| Compound | Space group | Case | Functional | Remark | Result | experimental value |
|---|---|---|---|---|---|---|
| orthorhombic ZnHgTe2 | Pmc2_1 | - | HSE06 hybrid DFT | - | calculated smallest direct gap 0.966 eV | - |
| NaNbO3 | P4mm | - | OFR2 | - | formation energy -2.59 eV/atom | NaNbO3 (Pbcm): formation enthalpy -1315.9 kJ/mol (298 K) |
| LaPtNiSn | R3m | - | HISS+SOC | - | volume 21.3 Å³/atom | - |
| rhombohedral MoCr3Nb2 | R-3m | +0.5% biaxial strain in the (0001) plane | PET-OMat-S (machine-learned potential) | - | energy relative to the unstrained cell 0.652 meV/atom; mean in-plane stress, positive in tension 1.390 GPa | - |
| stishovite (SiO2) | P4_2/mnm | - | GGA-PBEsol | without LO-TO splitting | highest zone-center phonon 926 cm-1 | highest zone-centre phonon 967 cm⁻¹ (rutile (stishovite), Raman scattering) |
| beta-HgS | F-43m | +1% uniaxial strain along [001] | BLYP | without LO-TO splitting | highest zone-center phonon 136 cm-1 | HgS (F-43m): highest zone-centre phonon 177 cm⁻¹ (film, optical spectra) |
| rhombohedral PbBaF6 | R-3m | - | GGA-PBEsol | - | lowest optical phonon at the zone centre (negative if imaginary) -53.74 cm⁻¹; mean electronic relative permittivity 2.701; long-wavelength refractive index (mean over directions) 1.643; birefringence (extraordinary less ordinary index) 0.071 | - |
| orthorhombic CoMn | Pmma | at 2 GPa | SOGGA | - | lowest optical phonon at the zone centre (negative if imaginary) 164.3 cm⁻¹ | - |
| monoclinic Ga2AuAgSe4 | P2/m | - | r2SCAN meta-GGA | - | density 5.082 g/cm³; mean distance to the nearest neighbour 2.437 Å; lattice constant a 6.250 Å; lattice constant b 6.340 Å; lattice constant c 6.274 Å; β of the conventional cell 92.52 ° | - |
| trigonal K3H2Br | P-3m1 | - | r2SCAN meta-GGA | without LO-TO splitting | highest zone-center phonon 715 cm-1 | - |
| cubic GaLaF6 | Fm-3m | - | BEEF-vdW | doubtful | hole mass (harmonic mean over directions) 5.701 m_e | - |
| alpha-ZnP2 | P43212 | +3% biaxial strain in the (001) plane, other dimensions held | GGA-PBEsol | - | lowest optical phonon at the zone centre (negative if imaginary) 57.45 cm⁻¹; mean electronic relative permittivity 10.28; long-wavelength refractive index (mean over directions) 3.206 | unstrained ZnP2 (P41212): refractive index 3.115 (single crystal, at 632.8 nm, along c, 293 K) |
| hexagonal Te2Se | P6_3mc | +3% uniaxial strain along [1-100], other dimensions held | rVV10 | - | energy relative to the unstrained cell 5.073 meV/atom; uniaxial stress, positive in tension 1.689 GPa | - |
| Mg2Hg2S3Te | Cmmm | - | AM05 | - | formation energy -0.64 eV/atom | - |
| Ca4PBiO | I4mm | - | SevenNet-0 (machine-learned potential) | without LO-TO splitting | highest zone-center phonon 302 cm-1 | - |
| MgNi2In | P4/mmm | - | HSE03 | - | density of states within about 0.2 eV of the Fermi level 0.421 states/eV per atom; mean Fermi velocity 6.229 10⁵ m/s | - |